Simulation summary

Task: estimate the BLYP result for arsenic triiodide (space group R-3, rhombohedral) (remark: it relaxed far from the starting structure).
Answer: formation energy from the elements -0.2 eV per atom
Measurements on it find a formation enthalpy of -58.2 kJ/mol (D0_5, trigonal, 298 K).

Q: What does rev-vdW-DF2 give for α-NbO2 (space group I41/a)?
A: The formation energy from the elements is -2.7 eV per atom.
When it is measured, the formation enthalpy is -799.3 kJ/mol (298 K).

Task: estimate the r2SCAN+D4 result for L10 iron platinum.
Answer: a-axis lattice constant 2.725 Å and unit-cell edge length c 3.716 Å
When it is measured, a = 2.722, c = 3.7 Å (diffraction).

Task: estimate the HSE06+D3 result for B19 TiPt.
Answer: mean atomic volume 15 Å³ per atom
When TiPt (Pm-3m) is measured, the volume is 16.26 Å³/atom (diffraction).

Q: What does DFT (r2SCAN) give for CsMnBr3 (space group P63/mmc)?
A: The bulk elastic modulus is 15 GPa.

Task: estimate the LAK result for monoclinic lithium carbonate.
Answer: a-axis lattice constant 8.326 Å, b-axis length 4.972 Å, unit-cell edge length c 6.125 Å and lattice parameter β 114.57 °
Experimentally, it has a = 8.361, b = 4.977, c = 6.196 Å (298 K, neutron powder diffraction, on the paper's own axes).

Task: estimate the LC-ωPBE result for pyrite iron disulfide (space group Pa-3, cubic) (r²SCAN-relaxed geometry).
Answer: calculated band-gap energy 7.2 eV

Task: estimate the vdW-DF3-opt2 result for B2 TiCo (space group Pm-3m).
Answer: magnetic moment per atom 0.4 Bohr magnetons per atom

Q: What does revPBE give for α-iron tetraphosphide?
A: The mean atomic volume is 15 Å³ per atom.
Measurements on FeP4 (C2221) find a volume of 14.13 Å³/atom (diffraction).

Task: estimate the vdW-DF2 result for BaTiSi3O9 (space group P-6c2, hexagonal).
Answer: formation energy from the elements -3.2 eV per atom

Task: estimate the DFT-PBEsol result for tetrahedrite Cu12Sb4S13.
Answer: formation energy from the elements -0.2 eV per atom
In the lab, Cu12Sb4S13 (I-43m) shows a formation enthalpy of -929.8 kJ/mol (powder, 298 K, EMF with a Cu+ solid electrolyte).

Task: estimate the HSE06+D3 result for fluorite calcium fluoride.
Answer: static dielectric constant 7
When it is measured, the static permittivity is 6.81 (fluorite, at 1 MHz).

Q: What does DFT-PBEsol give for the Gd-Pd compound GdPd (space group Cmcm, orthorhombic)?
A: The formation energy from the elements is -0.8 eV per atom.
In the lab, GdPd (Cmcm) shows a formation enthalpy of -165 kJ/mol (298 K, high temperature calorimetry).

Q: What does PBE0 give for the copper cadmium titanium oxide Cu3CdTi4O12 (space group Im-3, cubic)?
A: The calculated minimum direct band gap is 4.15 eV.

Q: What does BEEF-vdW give for Na2Ti2As2O (space group I4/mmm, tetragonal)?
A: The P-wave velocity is 5.31 km s⁻¹, the transverse sound velocity v_t is 3.05 km s⁻¹ and the Θ_D is 373 K.

Q: What does DFT (r2SCAN) give for the strontium copper oxide SrCu2O2 (space group I41/amd, tetragonal)?
A: The crystal cohesive energy is 4.57 eV per atom.

Task: estimate the DFT-PBEsol result for palladium.
Answer: a-axis lattice constant 3.875 Å
As measured, it has a = 3.89 Å (cubic).

Q: What does OFR2 give for defect chalcopyrite mercury thiogallate?
A: The formation energy from the elements is -0.6 eV per atom.

Task: estimate the optB88-vdW result for K2Ca(CO3)2 (space group R-3m, rhombohedral).
Answer: calculated band-gap energy 4.5 eV

Task: estimate the AM05 result for pyrite-type manganese ditelluride.
Answer: mean atomic volume 21 Å³ per atom
When it is measured, the volume is 27.89 Å³/atom (diffraction).

Q: What does PET-OMATPES (a learned potential that was trained on r2SCAN), at its own relaxed structure and not DFT's give for orthorhombic GeS (space group Pnma)?
A: The formation energy from the elements is -0.2 eV per atom.
Experiment gives it a formation enthalpy of -69 kJ/mol (orthorhombic).

Q: What does revPBE give for lithium gadolinium fluoride (space group I41/a, tetragonal)?
A: The C33 is 126 GPa, the C44 is 31.9 GPa and the C66 is 23.7 GPa.

Task: estimate the BLYP result for Nb2AlC MAX phase (remark: without LO-TO splitting).
Answer: highest-frequency Γ mode without LO–TO splitting 589 cm⁻¹

Task: estimate the r2SCAN+rVV10 result for filled skutterudite PrRu4P12.
Answer: bulk elastic modulus 178 GPa
Measurements on PrRu4P12 (Im-3) find a bulk modulus of 207 GPa (filled skutterudite).